Calculated properties

crystal & symmetry & case & method & atomic volume [Å^3/atom] & observed \\
\hline
La$_2$NiAlO$_6$ & R32 & - & r²SCAN+U & 11 & - \\
W$_7$In & P4/mmm & nonmagnetic calculation & DFT-r2SCAN & 16 & - \\
ZrTa$_2$Si & P4/mmm & nonmagnetic calculation & DFT-PBE & 18 & - \\
KGd$_2$Cl$_4$F$_3$ & Cmmm & - & DFT-r2SCAN & 24 & - \\
EuHg & Pm$\bar{3}$m & - & DFT-r2SCAN & 29 & volume = 29.21 Å³/atom (diffraction) \\
spinel-type HgAl$_2$Se$_4$ & - & - & r²SCAN+rVV10 & 23 & HgAl2Se4 (I-4): volume = 24.99 Å³/atom (diffraction) \\
ordered Zr$_{0.5}$Ti$_{0.5}$Cl$_3$ & C2 & - & r²SCAN+rVV10 & 24 & - \\
MgMn$_5$As$_4$ & Cm & - & DFT-r2SCAN & 21 & - \\
Fe$_3$O$_5$ & P$\bar{1}$ & - & r²SCAN+U & 10 & - \\
TiVF$_7$ & Imma & - & r²SCAN+U & 15 & - \\
OsCdP$_8$ & P$\bar{1}$ & - & DFT-PBE & 18 & - \\
TaNiIr$_2$ & P4/mmm & - & DFT-r2SCAN & 14 & - \\
AgI & Fm$\bar{3}$m & - & r²SCAN+D4 & 28 & AgI (P6mm): volume = 34.45 Å³/atom (diffraction) \\
B2 HfCo & Pm$\bar{3}$m & - & r²SCAN+rVV10 & 16 & volume = 15.84 Å³/atom (diffraction) \\
ZnBe$_4$S$_5$ & P3m1 & - & DFT-HSE06 & 15 & - \\
Ir$_2$NiSi & I4/mcm & - & DFT-r2SCAN & 13 & - \\
Gd(OH)$_3$ & R3c & - & r²SCAN+rVV10 & 11 & Gd(OH)3 (P63/m): volume = 9.00 Å³/atom (diffraction) \\
IrPSe & P2$_1$3 & - & r²SCAN+rVV10 & 16 & - \\
CaNi$_4$Ge$_2$ & I4/mcm & - & DFT-r2SCAN & 14 & - \\
CeTl & Pm$\bar{3}$m & - & DFT-r2SCAN & 30 & - \\
Li$_2$MgGeSe$_4$ & I$\bar{4}$ & - & HSEsol & 24 & - \\
V2SiS4 & Pmna & - & DFT-r2SCAN & 16 & - \\
MgP$_2$O$_5$F$_2$ & Fdd2 & - & DFT-PBE & 28 & - \\
LiCuSbO4 & C2/c & - & r²SCAN+D4 & 11 & - \\
Cu$_3$ScO$_6$ & R$\bar{3}$m & - & DFT-r2SCAN & 15 & - \\
CsI & Fm$\bar{3}$m & - & DFT-r2SCAN & 59 & CsI (Pm-3m): volume = 47.62 Å³/atom (diffraction) \\
KMoF$_4$ & Cmcm & - & r²SCAN+U & 17 & - \\
Pt2ZrS4 & I41/a & - & DFT-r2SCAN & 18 & - \\
ferroelectric SnPS$_3$ & - & - & DFT-PBE & 25 & volume = 22.86 Å³/atom (diffraction) \\
KIO$_3$ & R3c & - & DFT-r2SCAN & 18 & KIO3 (P1): volume = 17.78 Å³/atom (diffraction) \\
K$_2$AgLuCl$_6$ & Fm$\bar{3}$m & - & DFT-HSE06 & 30 & - \\
Sc2NiIr5B2 & P4/mbm & no spin & DFT-r2SCAN & 13 & - \\